α-Mg<sub>2</sub>SiO<sub>4</sub>; NEVPT2; energy of Ni²⁺'s ³T2 band: 1.09 eV; energy of Ni²⁺'s ³T1(F) band: 1.86 eV; energy of Ni²⁺'s ³T1(P) band: 3.43 eV
(20-25) Co<sub>3</sub>MnTi<sub>2</sub> surface in R-3m, rhombohedral; r2SCAN meta-GGA; work function: 3.8 eV
Zn<sub>4</sub>O<sub>14</sub>Se<sub>3</sub> in I-4, tetragonal; HSE06 hybrid DFT; calculated band gap: 4.0 eV
TaKO<sub>2</sub> in P6<sub>3</sub>/mmc, hexagonal; HSE06 hybrid DFT; calculated least direct gap: 1.94 eV; calculated band gap with spin-orbit coupling: 1.93 eV; density: 8.38 g/cm³; energy above competing phases: 166 meV/atom
Zr<sub>15</sub>GeO<sub>32</sub> in I-42m, tetragonal; HSE06 hybrid DFT; calculated band gap with spin-orbit coupling: 5.72 eV
Zr<sub>2</sub>LiGe<sub>2</sub>PS in P4/nmm, tetragonal; r2SCAN meta-GGA; shear modulus: 84 GPa; Young's modulus: 201 GPa
Dy3Ni6Al2 in Im-3m; r2SCAN meta-GGA; volume: 16 Å³/atom; vs experiment: volume 16.12 Å³/atom (diffraction)
(101) Sb<sub>2</sub>SiSe<sub>4</sub> surface in P4<sub>2</sub>/m, tetragonal; r2SCAN+rVV10; surface energy: 0.3 J/m2
AgMgIn2V3O12 in C2/c; DFT (PBEsol); formation energy: -2.1 eV/atom
ZrBaN<sub>2</sub> in Pna2<sub>1</sub>, orthorhombic; r2SCAN meta-GGA; shear modulus: 29 GPa; Young's modulus: 78 GPa
TaCo<sub>2</sub>SbO<sub>6</sub> in R3, rhombohedral; r2SCAN+U+rVV10; net magnetic moment: 0.0 μB/atom
YCdAsSe in P-3; r2SCAN+rVV10; density: 5.65 g/cm³; energy above competing phases: 64 meV/atom; cohesive energy: 4.08 eV/atom
normal spinel Mg2SnO4 in Fd-3m, gap: HSE06; the Bethe-Salpeter equation (on r2SCAN's bands, from HSE06's gap); photon energy of the first bright exciton (counted from HSE06's gap): 3.42 eV
Ruddlesden–Popper V<sub>3</sub>Sr<sub>4</sub>O<sub>10</sub>; r2SCAN meta-GGA; formation energy: -3.0 eV/atom
Sn<sub>4</sub>Ir<sub>2</sub>GeSi in P2<sub>1</sub>, monoclinic; r2SCAN meta-GGA; net magnetic moment: 0.0 μB/atom
Ba<sub>4</sub>Mn<sub>4</sub>CrO<sub>28</sub>P<sub>7</sub> in P1, triclinic; r2SCAN+U; shear modulus: 26 GPa; Young's modulus: 68 GPa
AlLi<sub>5</sub>SiSe<sub>2</sub> in P-3m1, trigonal; r2SCAN meta-GGA; density: 2.57 g/cm³; energy above competing phases: 19 meV/atom; cohesive energy: 3.37 eV/atom
(10-11) B8 MgTe surface; r2SCAN+rVV10; surface energy: 0.6 J/m2
Ni<sub>2</sub>MgO<sub>3</sub> in Immm, orthorhombic; r2SCAN+U; formation energy: -1.8 eV/atom
NiTaB in Cmcm, orthorhombic; r2SCAN meta-GGA; density: 12.63 g/cm³; energy above competing phases: 31 meV/atom; cohesive energy: 6.91 eV/atom; states at Fermi level: 0.33 per eV per atom
Sc<sub>35</sub>GeN<sub>32</sub> in P4mm, tetragonal; r2SCAN meta-GGA; formation energy: -2.1 eV/atom
Sm2Zr2O5SeS in I4mm; r2SCAN meta-GGA; volume: 18 Å³/atom
Rb2Cu2HfSe4 in P42/mcm; r2SCAN meta-GGA; bulk modulus: 30 GPa
SrAgAs in P63/mmc; r2SCANh; calculated least direct gap: 0.54 eV; calculated band gap with spin-orbit coupling: 0.49 eV; density: 6.03 g/cm³; energy above competing phases: -74 meV/atom
Sn<sub>3</sub>Zn<sub>2</sub>CdN<sub>6</sub> in C2, monoclinic; r2SCAN+rVV10; formation energy: -0.1 eV/atom
chalcopyrite BeSiN<sub>2</sub>; r2SCAN meta-GGA; density-of-states mass of the electrons: 0.39 mₑ; density-of-states mass of the holes: 4.62 mₑ; electrons' least distance to the next band, among the states near their edge: 0.00 eV; electron mass in the lightest direction: 0.31 mₑ; electron mass in the heaviest direction: 0.54 mₑ; distance from the electrons' edge to the other spin's: 0.00 eV
Ra<sub>2</sub>N in P-3m1, trigonal; r2SCAN+D4; net magnetic moment: 0.0 μB/atom
(001) MnTiSi<sub>2</sub> surface in Pbam, orthorhombic; r2SCAN meta-GGA; surface energy: 2.0 J/m2
Ni11Ge3Se2 in I4/mmm; r2SCAN+rVV10; volume: 13 Å³/atom
Ti<sub>4</sub>Hf<sub>15</sub>C<sub>16</sub>As<sub>4</sub> in P-3m1, trigonal, element: As; r2SCAN, with a core hole; mean As 3d5/2 binding energy with a core hole: 40.48 eV; range of the As 3d5/2 binding energies over the sites: 0.71 eV
HfCaN<sub>2</sub> in R-3m, rhombohedral; r2SCAN meta-GGA; formation energy: -1.8 eV/atom
(110) PdMg<sub>2</sub>Li surface in Fm-3m, cubic; r2SCAN meta-GGA; work function: 3.9 eV